First-principles data

## C6H3I2NO3 in P-1
HSE06+D3 results
volume: 15 Å³ per atom
observed: volume 14.42 Å³/atom (120 K, diffraction)

## HfSnO4 in P-4m2
MS2 results
hole mass (harmonic mean over directions): 1.509 m_e

## CoNiPdPt in P2/m
MACE-MPA-0 (machine-learned potential) results
shear modulus (Hill average): 87.15 GPa
Young's modulus (Hill average): 228.4 GPa
Poisson's ratio (Hill average): 0.311
longitudinal speed of sound in a polycrystal: 4.977 km/s
transverse speed of sound in a polycrystal: 2.609 km/s
elastic Debye temperature: 364.1 K

## Th4N2Bi2SO in C222, +0.5% biaxial strain in the (100) plane
SevenNet-l3i5 (machine-learned potential) results
volume: 23 Å³ per atom

## CoLaZn6 in P4/mmm
DFT (r2SCAN) results
remark: not the ground state
calculated band gap: 0.0 eV

## rhombohedral double perovskite La2MnNiO6
DFT (r2SCAN) results
volume: 12 Å³ per atom

## Cl2Rb in I4/mmm
DFT (PBEsol) results
calculated band gap: 2.6 eV

## C2NbSi in P3m1
PET-OMat-S (machine-learned potential) results
shear modulus (Hill average): 51.57 GPa
Young's modulus (Hill average): 141.7 GPa
elastic constant C11: 319.3 GPa
elastic constant C12: 110.8 GPa
elastic constant C13: 116.3 GPa
elastic constant C33: 357.4 GPa

## Ge3V5 in P63/mcm
MS-PBEl results
remark: doubtful
density of states within about 0.4 eV of the Fermi level: 0.719 states/eV per atom
spin polarisation near the Fermi level: 10.82 %
largest spin moment on one atom: 0.996 μB

## ordered Cd0.2Zn0.8Se0.2Te0.8 in Cm
SevenNet-l3i5 (machine-learned potential) results
bulk modulus: 43 GPa

## CoPS in Pca21
DFT (r2SCAN) results
energy of formation: -0.6 eV per atom

## AgPdSn6 in R-3
DFT (PBEsol) results
bulk modulus: 64 GPa

## Ag5Au3 in P2/m
DFT (r2SCAN) results
volume: 17 Å³ per atom

## Zn2LaAuTe4 in P2/m
DFT (PBEsol) results
volume: 26 Å³ per atom

## Au2Mo in Immm
r²SCAN-L results
density of states within about 0.2 eV of the Fermi level: 1.271 states/eV per atom
mean Fermi velocity: 2.626 10⁵ m/s

## MnPd5Si in P4/mmm, +1.2% biaxial strain in the (001) plane
PBEsol+DMFT results
largest lasting moment of a d shell in the paramagnet: 4.138 μB
largest instantaneous moment of a d shell: 4.216 μB

## MnPt2Ti in P4/mmm
SCAN+rVV10 results
remark: doubtful
density of states within about 0.2 eV of the Fermi level: 0.598 states/eV per atom
mean Fermi velocity: 3.415 10⁵ m/s
spin polarisation near the Fermi level: -87.45 %
largest spin moment on one atom: 3.529 μB

## Ga3GdPd2 in P6/mmm
SevenNet-l3i5 (machine-learned potential) results
lowest optical phonon at the zone centre (negative if imaginary): -50.09 cm⁻¹

## C22H25Br2NO2S2Si in P-1
RS-DDH results
calculated smallest direct gap: 3.427 eV

## double perovskite CoFeLa2O6 in R-3, -2.25% uniaxial strain parallel to [0001]
hybrid DFT (HSE06) results
calculated band gap: 2.9 eV

## Au4Zn5 in I4/mmm
DFT (r2SCAN) results
energy of formation: -0.2 eV per atom

## Bi2O7Pb2 in Fd-3m
DFT (r2SCAN) results
energy of formation: -1.2 eV per atom

## AsLa2Se in C2/c
DFT (r2SCAN) results
density of states within about 0.4 eV of the Fermi level: 0.417 states/eV per atom
energy relative to the Pmmn order: -4.646 meV/atom

## L10 AuCu in P4/mmm
WC results
remark: doubtful
mean Fermi velocity: 9.334 10⁵ m/s

## Ba2SrS3 in P-3m1
RPA@r²SCAN results
energy of formation: -2.5 eV per atom

## Au3V in Pm-3m
hybrid DFT (HSE06) results
density of states within about 0.2 eV of the Fermi level: 0.382 states/eV per atom
spin polarisation near the Fermi level: 4.50 %
largest spin moment on one atom: 2.756 μB

## C6H10Cl4N4Pt in P-1
HSE06+D3 results
volume: 13 Å³ per atom
observed: volume 12.15 Å³/atom (293 K, diffraction)

## LaCoIn4 in Cmcm
WC results
density of states within about 0.4 eV of the Fermi level: 0.555 states/eV per atom

## C9H8BrNS in P-1, at 0.5 gigapascals
vdW-DF-C09 results
remark: doubtful: the cells may differ in a second way, such as a distortion that only some of them made, so their differences needn't come from the stated change
hole mass (harmonic mean over directions): 3.256 m_e

## C4SiTa2Zr in R3m
DFT (r2SCAN) results
density: 10.02 g/cm³
mean distance to the nearest neighbour: 2.179 Å
lattice constant a: 3.141 Å
lattice constant c: 30.81 Å
mean distance from the Ta site to its 6 nearest neighbours: 2.228 Å

## C4F6 in R-3m, at 3 gigapascals
r²SCANh results
calculated band gap: 7.2 eV

## CaZnO2 in Pmmn
MACE-MPA-0 (machine-learned potential) results
remark: without LO-TO splitting
top optical phonon: 476 cm⁻¹